Calculated properties

Q: What does r2SCAN meta-GGA give for SrTiNb<sub>2</sub>N<sub>5</sub> (No. 6)?
A: The mean atomic volume is 13.4 Å^3/atom.

Q: What does r2SCAN meta-GGA give for NaLa<sub>2</sub>Os<sub>3</sub>O<sub>11</sub> (No. 201)?
A: The mean atomic volume is 12.2 Å^3/atom.

Q: What does r2SCAN meta-GGA give for Ag<sub>2</sub>ZnRuO<sub>4</sub> (No. 2)?
A: The mean atomic volume is 12.5 Å^3/atom.

Q: What does r2SCAN+rVV10 give for Bi2IrSe5 (P-1)?
A: The mean atomic volume is 27.2 Å^3/atom.

Task: estimate the r2SCAN meta-GGA result for Hf<sub>8</sub>N<sub>5</sub> (No. 115).
Answer: mean atomic volume 14.2 Å^3/atom

Q: What does rev-vdW-DF2 give for BeBrF (No. 57)?
A: The mean atomic volume is 19.6 Å^3/atom.

Q: What does r2SCAN+rVV10 give for HgZnSe2 (R3m)?
A: The mean atomic volume is 25.5 Å^3/atom.

Q: What does r2SCAN meta-GGA give for PtGe<sub>3</sub> (No. 204)?
A: The mean atomic volume is 20.2 Å^3/atom.

Q: What does r2SCAN meta-GGA give for TaSiN<sub>3</sub> (No. 15)?
A: The mean atomic volume is 10.7 Å^3/atom.

Q: What does r2SCAN meta-GGA give for Rh<sub>3</sub>F<sub>4</sub> (No. 1)?
A: The mean atomic volume is 12.1 Å^3/atom.

Q: What does r2SCAN meta-GGA give for LiLa<sub>2</sub>In<sub>3</sub> (No. 69)?
A: The mean atomic volume is 28.0 Å^3/atom.

Q: What does r2SCAN+rVV10 give for Mn<sub>2</sub>CrSbS<sub>6</sub> (No. 8)?
A: The mean atomic volume is 19.6 Å^3/atom.

Task: estimate the r2SCAN+rVV10 result for Ag<sub>2</sub>SnTe<sub>3</sub> (No. 70).
Answer: mean atomic volume 26.1 Å^3/atom

Task: estimate the r2SCAN+rVV10 result for FePdSnGeS<sub>4</sub> (No. 7).
Answer: mean atomic volume 17.7 Å^3/atom

Q: What does r2SCAN meta-GGA give for rhombohedral MoB<sub>2</sub>?
A: The mean atomic volume is 9.1 Å^3/atom.
In experiments on MoB2 (P6/mmm), the volume is 8.27 Å³/atom (diffraction).

Task: estimate the r2SCAN meta-GGA result for NaFeGe (Pmmn).
Answer: mean atomic volume 19.3 Å^3/atom

Q: What does HSE06+D3 give for YMnTe<sub>3</sub> (No. 63)?
A: The mean atomic volume is 26.1 Å^3/atom.

Q: What does r2SCAN meta-GGA give for GaTiN<sub>2</sub> (No. 10)?
A: The mean atomic volume is 13.3 Å^3/atom.

Q: What does r2SCAN meta-GGA give for Cu<sub>5</sub>AlO<sub>4</sub> (No. 166)?
A: The mean atomic volume is 11.3 Å^3/atom.

Task: estimate the r2SCAN meta-GGA result for Zr<sub>6</sub>Si (No. 140).
Answer: mean atomic volume 22.0 Å^3/atom

Task: estimate the r2SCAN meta-GGA result for Na<sub>12</sub>Co<sub>5</sub>Sn<sub>31</sub> (No. 5).
Answer: mean atomic volume 27.8 Å^3/atom

Q: What does r2SCAN meta-GGA give for MnRu<sub>3</sub>Si<sub>6</sub> (No. 116)?
A: The mean atomic volume is 13.5 Å^3/atom.

Task: estimate the r2SCAN meta-GGA result for Sc<sub>2</sub>ZrO<sub>5</sub> (No. 15).
Answer: mean atomic volume 11.8 Å^3/atom

Q: What does r2SCAN+U give for monoclinic TiO?
A: The mean atomic volume is 11.1 Å^3/atom.
When it is measured, the volume is 10.80 Å³/atom (diffraction).

Q: What does r2SCAN meta-GGA give for TiNb<sub>2</sub>Al (No. 166)?
A: The mean atomic volume is 17.1 Å^3/atom.

Task: estimate the r2SCAN meta-GGA result for orthorhombic YNiO<sub>3</sub> perovskite.
Answer: mean atomic volume 10.5 Å^3/atom

Task: estimate the DFT (PBEsol) result for Ta<sub>2</sub>Zn<sub>4</sub>N (No. 143).
Answer: mean atomic volume 13.6 Å^3/atom

Q: What does r2SCAN meta-GGA give for B<sub>2</sub>CO (No. 6)?
A: The mean atomic volume is 7.1 Å^3/atom.

Task: estimate the r2SCAN meta-GGA result for ScGeNbO6 (P21/c).
Answer: mean atomic volume 10.8 Å^3/atom

Q: What does HSE06 hybrid DFT give for Cu<sub>3</sub>GeO<sub>5</sub> (No. 2)?
A: The mean atomic volume is 11.0 Å^3/atom.

Task: estimate the r2SCAN meta-GGA result for GeS<sub>3</sub> (No. 33).
Answer: mean atomic volume 25.8 Å^3/atom

Q: What does r2SCAN+U give for CaFe<sub>4</sub>V<sub>2</sub>O<sub>12</sub> (No. 194)?
A: The mean atomic volume is 12.4 Å^3/atom.